First-principles data

- rutile-type WO₂, (101) slab, 9.4 Å thick film: r²SCAN electron work function 3.86 eV; vs observed: WO2 (P21/c): work function 4.95 eV
- Rb₂PoCl₆ (I4/m), vanadium replacing Po, 1 out of 4: r²SCAN M_tot per cell 1.005 μB, largest single-site spin moment (m_max) 1.082 μB
- Rb₂Ni₃S₄ (Fmmm), (110) slab, 10.0 Å thick film: PBEsol electron work function 3.90 eV
- PdAu₇Ag₄ (P1̄), neutral Ag-site vacancy (next to 3 Ag and 9 Au), 24-atom supercell, referenced to the pure elements: LDA (remark: doubtful: it includes the strain energy of another functional's geometry) E_f 1.73 eV
- monoclinic Cu₂SiS₃, Cr replacing Cu (site 1 of 2), 25% Cr doping: TPSSh calculated max. energy gap near E_F 1.065 eV, calculated energy gap between occupied and unoccupied states 1.065 eV, M_tot per cell 5 μB, largest single-site spin moment (m_max) 4.101 μB; vs observed: undoped Cu2SiS3 (Cc): band gap 2.56 eV (powder)
- La₄Pt₃Cu (Pmm2), Al replacing Pt (site 3 of 3), 1 out of 12: PET-MAD-S 1.6 (machine-learned potential) substitution energy E_sub 1.94 eV
- MgGa₂SnAs₄ (I4̄2m), Ge replacing Ga, 1 out of 8: PBEsol substitution energy E_sub 1.01 eV
- Cu₂HgGeSSe₃ (Cm), Ag replacing Cu, 1 out of 8: HISS+SOC calculated max. energy gap near E_F 0.933 eV, calculated energy gap between occupied and unoccupied states 0.933 eV
- K2HgSeTe (P21/m), (100) surface, 15.9 Å film: HISS+SOC electron affinity 2.41 eV
- Zn2GeO4 (R-3), Cu substituting for Zn (site 1 of 2), 1 in 12: HSE06 calculated max. energy gap near E_F 3.529 eV, calculated energy gap between occupied and unoccupied states 3.529 eV, M_tot per cell 1 μB, largest single-site spin moment (m_max) 0.789 μB; vs observed: undoped Zn2GeO4 (R-3): band gap 4.68 eV
- Ni₂GaP (P2₁/c), (001) slab, 7.8 Å thick film: r2SCAN+rVV10 density of states N(E) averaged over approximately E_F ± 0.2 eV 0.512 states/eV per atom
- UOSe (P4/nmm), (100) slab, 5.7 Å thick film: PBEsol+SOC (remark: doubtful) calculated E_g 0.00 eV
- CoPt₂Pd₂ (I4/mmm): r²SCAN total magnetic moment per atom 0.66 μ_B/atom
- MgBiO3 (R-3): PBEsol average electron effective mass 0.68 m₀
- RuCoNi2 (R-3m), (11-20) surface, 6.3 Å film: r²SCAN (remark: doubtful: it includes the strain energy of another functional's geometry) surface formation energy 2.38 J m-2
- ZrCoCu₂ (I4/mmm), neutral B interstitial, 36-atom supercell: r²SCAN density of states N(E) averaged over approximately E_F ± 0.4 eV 0.422 states/eV per atom
- Mn₃Pd₇ (C2/m): PBEsol (remark: not the ground state) bulk modulus B 172 GPa
- Y7Pt2Se2 (Imm2): r²SCAN density of states N(E) averaged over approximately E_F ± 0.4 eV 0.747 states/eV per atom
- BeO (P42/mnm), Pt substituting for Be, 1 in 32: HSE06 (remark: doubtful) largest single-site spin moment (m_max) 1.120 μB
- W₂Nb₂VCr₃C₆ (Pm): MACE-MPA-0 (machine-learned potential) cell volume per atom 10.6 Å^3/atom
- Sr4SSe3 (P2/c): PET-OMat-S (machine-learned potential) ΔH_f -2.08 eV per atom
- SrGe₂ (R3̄m): r²SCAN ΔH_f -0.56 eV per atom
- VCr₃Rh₂₀ (Fmm2): SevenNet-0 (machine-learned potential) bulk modulus B 241 GPa
- Rh₂Pt (P3̄m1), Ir replacing Pt, 1 out of 9: r²SCAN substitution energy E_sub 0.11 eV
- tetragonal GdNbO₄, (001) slab, 11.0 Å thick film: HSE06 VBM depth below vacuum 8.19 eV
- HfMnPd₆ (P6₃/mmc): PBEsol density of states N(E) averaged over approximately E_F ± 0.4 eV 0.685 states/eV per atom, spin polarization P close to the Fermi level 14.86 %, G_VRH 74.38 GPa, isotropic Young's modulus in the Voigt–Reuss–Hill (VRH) scheme 197.3 GPa, single-crystal elastic constant C11 295.5 GPa, single-crystal elastic constant C12 144.7 GPa
- In6GaSn2 (C2/m), (100) surface, 6.2 Å film: BEEF-vdW (remark: doubtful: it includes the strain energy of another functional's geometry) surface formation energy 0.35 J m-2
- K₂NaAg₃C₆N₆ (P3̄1m): DD-RSH-CAM calculated max. energy gap near E_F 6.409 eV, calculated energy gap between occupied and unoccupied states 6.409 eV
- La2RuNi3Si4 (P-4m2): HSE06 ΔH_f -0.87 eV per atom
- MgSc₃Zn, film, in (010) orientation,, t_film ≈ 10 Å, surface ∥ parent {001}_tet, Lu replacing the outermost Sc: HSE06 electron work function 3.33 eV
- Ti₃Se₂ (I4/mmm), Te replacing Se, 1 out of 10: r²SCAN density of states N(E) averaged over approximately E_F ± 0.4 eV 0.572 states/eV per atom
- Au₅Cu₄ (I4/mmm), (001) slab, 5.5 Å thick film: HSE06 (remark: doubtful) density of states N(E) averaged over approximately E_F ± 0.2 eV 0.239 states/eV per atom